Formula & Space group & Case & Method & Remark & Computed E$_{g}$ [eV] & observed \\
\hline
SiGe5N8 & I-4 & -2% biaxial strain in the (001) plane & HSE06@PBE & - & 3.65 & - \\
Pb$_{3}$HfTi$_{2}$O$_{9}$ & No. 8 & - & LAK & - & 2.76 & - \\
BN & No. 194 & - & GW (G0W0@PBE) & - & 5.26 & band gap 5.9 eV (hexagonal, direct) \\
zinc-blende CdTe & - & lattice parameters set to HgTe values & LDA & - & 0.58 & unstrained CdTe (F-43m): band gap 1.44 eV (298 K) \\
BiSb$_{5}$Te$_{6}$ & No. 156 & - & PBEsol0 & doubtful: the step to a band edge, which was taken from another method's bands, may not hold here & 0.64 & - \\
wurtzite MgTe & No. 186 & ε$_{biax}$ = -3.6% in the (0001) plane, all other strains zero & GW (G0W0@PBEsol) & - & 3.94 & unstrained MgTe (β, wurtzite, P63mc): band gap 3.49 eV (direct) \\
RbAu & No. 221 & - & PBEsol0 & - & 1.08 & - \\
Ba$_{2}$LaNbO$_{6}$ & No. 12 & under biaxial strain of -2.4% in the (010) plane & AM05 & - & 3.06 & - \\
BaGeO$_{2}$ & - & atomically thin sheet, lattice parameters set to PbGeO$_{2}$ values & HSE06 & - & 2.66 & - \\
M'-YTaO$_{4}$ & No. 13 & under biaxial strain of +0.8% in the (001) plane & HSE06@PBE & - & 5.96 & YTaO4 (P2/c): optical gap 5.1 eV (at an unstated temperature, from absorption and luminescence, on a powder) \\
Ga3AsP2O12 & C2 & -0.8% biaxial strain in the (100) plane & HSE06@PBE & - & 5.92 & - \\
Pd$_{2}$MnNiO$_{4}$ & No. 10 & lattice parameters set to Pd$_{2}$CoNiO$_{4}$ values & PBEsol & - & 0.00 & - \\